{"formula": "Ca4Bi3Sb", "sg": "Pm-3m", "xc": "DFT (r2SCAN)", "calculated bandgap [eV]": 0.00}
{"formula": "MgZnO2", "sg": "Pmc21", "xc": "hybrid DFT (HSE06)", "calculated bandgap [eV]": 3.84, "lab value": "MgZnO2 (alloy, P63mc): band gap 4.5 eV (film)"}
{"formula": "RbInMo2O8", "sg": "R-3", "xc": "hybrid DFT (HSE06)", "calculated bandgap [eV]": 5.45}
{"formula": "Ca3SiO", "sg": "Pnma", "xc": "hybrid DFT (HSE06)", "calculated bandgap [eV]": 0.62, "lab value": "band gap 0.87 eV (powder, diffuse reflectance)"}
{"formula": "MgSeO4", "sg": "Cmcm", "xc": "r2SCAN+rVV10", "calculated bandgap [eV]": 4.00}
{"formula": "sulvanite-type Cu3NbTe4", "xc": "DD-r2SCANH with spin-orbit coupling", "calculated bandgap [eV]": 1.50}
{"formula": "CsBi2ClF6", "sg": "Imm2", "xc": "DD-RSH-CAM with spin-orbit coupling", "calculated bandgap [eV]": 6.53}
{"formula": "AlTi2N3", "sg": "I4/mmm", "xc": "DFT (r2SCAN)", "calculated bandgap [eV]": 0.00}
{"formula": "Na4Al3BS8", "sg": "C2", "xc": "r2SCAN+rVV10", "calculated bandgap [eV]": 4.32}
{"formula": "NaScSe2", "sg": "R-3m", "xc": "G0W0 with spin-orbit coupling", "calculated bandgap [eV]": 2.72}
{"formula": "TlAgHgTe2", "sg": "Pnma", "xc": "hybrid DFT (HSE06)", "calculated bandgap [eV]": 0.85}
{"formula": "KNd2CuS4", "sg": "Cmcm", "xc": "hybrid DFT (HSE06)", "remark": "4f levels left out", "calculated bandgap [eV]": 1.78}